First-principles data

Hf3ZrO8 [Amm2]
functional: G0W0+BSE
refractive index n at 589 nm with electron-hole interaction: 2.219

rhombohedral perovskite LaAlO3, ε_biax = +2% in the (10-10) plane, all other strains zero
functional: HSE06+BSE
refractive index n at 589 nm with electron-hole interaction: 2.138
experiment: unstrained LaAlO3 (R-3c): refractive index 2 (at 1240 nm, spectroscopic ellipsometry)

CdZrO3 [No. 148]
functional: HSE06+BSE
refractive index n at 589 nm with electron-hole interaction: 2.169

Mg2HfGeO6 [R3], +3.6% uniaxial strain along [0001]
functional: HSE06+BSE
refractive index n at 589 nm with electron-hole interaction: 2.006

Pb3Cl4Br2 [No. 164]
functional: HSE06+BSE
refractive index n at 589 nm with electron-hole interaction: 2.463

CsCl-type CsBr [No. 221], ε_biax = -2.4% in the (110) plane, all other strains zero
functional: G0W0+BSE
refractive index n at 589 nm with electron-hole interaction: 1.794
experiment: unstrained CsBr (Pm-3m): refractive index 1.662 (single crystal)

YOBr [No. 129]
functional: HSE06+BSE
refractive index n at 589 nm with electron-hole interaction: 2.101

ordered Cs0.5Na0.5Br [No. 129], ε_biax = +1.5% in the (001) plane, all other strains zero
functional: HSE06+BSE
refractive index n at 589 nm with electron-hole interaction: 1.822

Li4AlGa3O8 [No. 1]
functional: G0W0+BSE
refractive index n at 589 nm with electron-hole interaction: 1.744

H4Hg2P2BrCl [No. 25]
functional: HSE06+BSE
refractive index n at 589 nm with electron-hole interaction: 2.364

K2NiF4-type Ca2SiO4, P = 8 GPa
functional: HSE06+BSE
refractive index n at 589 nm with electron-hole interaction: 1.962
experiment: Ca2SiO4 (larnite) at ambient pressure: refractive index 1.715 (at 589 nm, single tabulated value)

ordered Si0.5Ge2.5N4 [No. 6], sheared by +5.4% between the [001] and [010] axes
functional: G0W0+BSE
refractive index n at 589 nm with electron-hole interaction: 2.125

YGaO3 [No. 99], fixed BiGaO3 cell
functional: HSE06+BSE
refractive index n at 589 nm with electron-hole interaction: 2.080

Mg2SnSiN4 [No. 121], P = 1.5 GPa
functional: HSE06+BSE
refractive index n at 589 nm with electron-hole interaction: 2.308

Lu2ScAlO6 [No. 12]
functional: HSE06+BSE
refractive index n at 589 nm with electron-hole interaction: 2.130

beta-Li3N [P63/mmc]
functional: HSE06+BSE
refractive index n at 589 nm with electron-hole interaction: 2.584
experiment: Li3N (P6/mmm): refractive index 2.12 (at 589 nm, only one index listed)

pyrochlore-type In2Si2O7
functional: HSE06+BSE
refractive index n at 589 nm with electron-hole interaction: 1.948

Tl2MgBr2Cl2 [No. 139]
functional: HSE06+BSE
refractive index n at 589 nm with electron-hole interaction: 2.314

Li2CaPH [No. 63]
functional: G0W0+BSE
refractive index n at 589 nm with electron-hole interaction: 2.776

CaLu2O4 [Fd-3m]
functional: HSE06+BSE
refractive index n at 589 nm with electron-hole interaction: 1.993

6H-SiC [P63mc], +5.4% shear strain between [11-20] and [1-100]
functional: HSE06+BSE
refractive index n at 589 nm with electron-hole interaction: 2.661
experiment: unstrained SiC (6H, P63mc): refractive index 2.6894 (at 498 nm)

YLuIn2O6 [P-3m1]
functional: HSE06+BSE
refractive index n at 589 nm with electron-hole interaction: 2.097

orthorhombic-I HfO2, under uniaxial strain of +2% in the [100] direction
functional: HSE06+BSE
refractive index n at 589 nm with electron-hole interaction: 2.227
experiment: unstrained HfO2 (phase not stated): refractive index 1.95 (infrared)

Mg2GaAl3O8 [R3m], -1.2% biaxial strain in the (10-10) plane
functional: G0W0+BSE
refractive index n at 589 nm with electron-hole interaction: 1.757

BaMgSn2O6 [No. 146]
functional: HSE06+BSE
refractive index n at 589 nm with electron-hole interaction: 2.040

CsYbO2 [No. 166]
functional: HSE06+BSE
refractive index n at 589 nm with electron-hole interaction: 2.027

ordered Ga0.2Al0.8N [No. 87], under uniaxial strain of -3% in the [100] direction
functional: HSE06+BSE
refractive index n at 589 nm with electron-hole interaction: 2.403

SrZrO3 [No. 63], sheared by +1.8% between the [100] and [001] axes
functional: HSE06+BSE
refractive index n at 589 nm with electron-hole interaction: 2.166

Zn2SiO4 phase II, P = 2.5 GPa
functional: HSE06+BSE
refractive index n at 589 nm with electron-hole interaction: 1.790
experiment: Zn2SiO4 (willemite) at ambient pressure: refractive index 1.691 (natural mineral)

BaCaHf2O6 [No. 225], fixed BaSrHf2O6 cell
functional: HSE06+BSE
refractive index n at 589 nm with electron-hole interaction: 2.154

PbH4 [No. 15], P = 2 GPa
functional: G0W0+BSE
refractive index n at 589 nm with electron-hole interaction: 2.089

Ba2ZrSnO6 [No. 123]
functional: G0W0+BSE
refractive index n at 589 nm with electron-hole interaction: 2.180